Computed values

compound	symmetry	case	expt.	functional	remark	result
(11-20) rhombohedral Ba2Sr(AsO4)2 surface	R-3m, #166	-	-	r2SCAN	-	surface energy per unit area 0.67 J m-2
hexagonal RbGe3NbO9	P-6c2, #188	-	-	HSE06	-	calculated Eg 5.18 eV
tetragonal Y7NbPd40Sn8 intermetallic	I4/mmm, #139	-	-	r2SCAN	-	bulk modulus K 139 GPa
Mg7Ta16AsO48	Fmmm	-	-	HSE06	-	theoretical density 7.86 g cm⁻³; decomposition energy ΔEd (compound minus competing phases) 47 meV/atom
orthorhombic TaRuSi (tantalum ruthenium silicide)	Ima2, #46	-	-	r2SCAN	-	volume 14.5 Å^3/atom
hexagonal AgCuAl2O4 (silver copper aluminum oxide)	P-6m2, #187	(0001) face, sites: 1	-	the study of adsorption in the RPA (on RPBE's orbitals and r²SCAN+rVV10's structures)	-	OH adsorption energy (RPA) 0.13 eV; OOH adsorption energy (RPA) 3.18 eV; RPA adsorption energy difference (OH minus OOH) -3.05 eV
Sr3CuAu2	Pnma	(101) surface	-	r²SCAN+rVV10	-	surface energy per unit area 0.58 J m-2
monoclinic NaNi2O4 (sodium nickel oxide)	P2/m, #10	-	-	r²SCAN+U	the magnetic order is undecided	magnetic moment per atom 0.14 Bohr magnetons per atom
monoclinic NaAu9Zn3 intermetallic	C2/m, #12	(001) face	-	r2SCAN	-	H2 adsorption energy ΔE_ads in the molecular state from r2SCAN -0.07 eV
rhombohedral CdAlAsTe	R3m, #160	-	-	r²SCAN+rVV10	-	theoretical density 5.09 g cm⁻³; decomposition energy ΔEd (compound minus competing phases) 114 meV/atom; E_coh per atom 3.11 eV/atom
YZrN2	R-3m	-	-	r2SCAN	-	magnetic moment per atom 0.00 Bohr magnetons per atom
(110) monoclinic LiSiF5 surface	C2/c, #15	-	-	r²SCAN+rVV10	-	surface energy per unit area 0.40 J m-2
CNGS (Ca3Ga3NbSi2O14)	-	-	-	HSE06	-	calculated Eg 5.36 eV
orthorhombic Rb2C2O4	Pbam, #55	-	-	HSE06	-	calculated Eg (direct) 4.66 eV; calculated Eg (with SOC) 4.66 eV
CaCu5-type YCu5	P6/mmm	-	-	r2SCAN	-	shear modulus 49 GPa; Young's modulus of elasticity 130 GPa
Er2Os2Al	Immm	(112) surface	-	the study of adsorption in the RPA (on RPBE's orbitals and structures)	-	energy of on-top CO relative to the most favourable alternative site in the random-phase approximation 0.40 eV
monoclinic InRuO4 (indium ruthenium oxide)	P2/c, #13	(10-1) face	-	r2SCAN	-	surface energy per unit area 1.28 J m-2
AgAsS2	R-3	-	volume = 21.44 Å³/atom (diffraction)	r²SCAN+rVV10	-	volume 21.2 Å^3/atom
cubic MgNb3Ru4 intermetallic	Im-3m, #229	-	-	r2SCAN	-	theoretical density 9.53 g cm⁻³; decomposition energy ΔEd (compound minus competing phases) 36 meV/atom; E_coh per atom 6.10 eV/atom; density of states at the Fermi level 0.46 per eV per atom
rhombohedral Cu9Au5 intermetallic	R-3m, #166	-	-	r2SCAN	-	theoretical density 13.26 g cm⁻³; decomposition energy ΔEd (compound minus competing phases) 108 meV/atom; E_coh per atom 3.65 eV/atom; density of states at the Fermi level 0.34 per eV per atom
trigonal BaBi2O6 (barium bismuth oxide)	P-31m, #162	F at an interstitial site	-	the study of a defect (r²SCAN, against HSE06's band edges)	-	ΔHf of the defect at EF = E_VBM + Eg/2 in its most favorable growth limit 1.47 eV; formation energy of the interstitial with the Fermi level at midgap, referenced to the pure element -1.55 eV
tetragonal Cu3Au5 intermetallic	P4/mmm, #123	-	-	r2SCAN	-	volume 15.3 Å^3/atom
La3Zn3Ga2	Cmcm	-	-	r²SCAN+rVV10	-	theoretical density 6.70 g cm⁻³; decomposition energy ΔEd (compound minus competing phases) 25 meV/atom; E_coh per atom 3.50 eV/atom; density of states at the Fermi level 0.59 per eV per atom
orthorhombic Ga2Te3 (gallium telluride)	Imm2, #44	-	Ga2Te3 (F-43m): cohesive energy = 3.04 eV per atom (heats of formation); Ga2Te3 (sphalerite, F-43m): density = 5.75 g/cm³	r2SCAN	-	theoretical density 5.37 g cm⁻³; decomposition energy ΔEd (compound minus competing phases) 10 meV/atom; E_coh per atom 2.88 eV/atom